Task: estimate the BEEF-vdW result for rock salt EuS [Fm$\bar{3}$m] (remark: the same as without the splitting, since it is a metal in BEEF-vdW).
Answer: highest Γ-point phonon frequency including LO-TO splitting 177 cm⁻¹
As measured, it has a zone-centre LO phonon of 278 cm⁻¹ (cubic, 2 K, IR measurement).

Q: What does r2SCAN+D4 give for α-SnSe [Pnma]?
A: The low-frequency dielectric constant is 25.8.
Measurements on SnSe (Pnma) find a static permittivity of 45 (orthorhombic, distorted NaCl).

Q: What does PET-MAD, harmonic, on a structure that the potential relaxed and DFT didn't give for β-Mo$_{2}$Bi$_{2}$O$_{9}$ (remark: without LO-TO splitting)?
A: The maximum zone-center phonon frequency (no LO-TO splitting) is 893 cm⁻¹.

Q: What does optB88-vdW give for alpha-MnS [Fm$\bar{3}$m]?
A: The mean atomic volume is 16.9 Å^3/atom.
Experiment gives it a volume of 17.82 Å³/atom (diffraction).

Q: What does vdW-DF2 give for 2H-SnS2 [P-3m1]?
A: The elastic modulus C$_{33}$ is 24.3 GPa, the elastic modulus C$_{44}$ is 7.0 GPa and the elastic modulus C$_{66}$ is 34.6 GPa.
As measured, SnS2 (P-3m1) has a C33 of 39 GPa (2H (also labelled 1T), trigonal berndtite, single crystal, 295 K, rho*v_L^2 from time-domain Brillouin scattering velocity).

Task: estimate the HSEsol result for chalcopyrite ZnSiP$_{2}$.
Answer: calculated E$_{g}$ 1.87 eV
In experiments on it, the band gap is 2.14 eV (124 K, pseudodirect or indirect, weak, E perpendicular to c, possibly defect-related, absorption).

Task: estimate the PBE result for CeTl$_{2}$P$_{2}$S$_{7}$ [P2$_{1}$/c].
Answer: ΔH$_{f}$ -0.75 eV per atom

Task: estimate the rev-vdW-DF2 result for V$_{6}$O$_{13}$ (vanadium oxide) [C2/m].
Answer: cell parameter a 11.874 Å, cell parameter along the b axis 3.673 Å, cell length c 10.132 Å and beta 100.73 °
Experimentally, it has a = 11.922, b = 3.68, c = 10.138 Å (on the paper's own axes).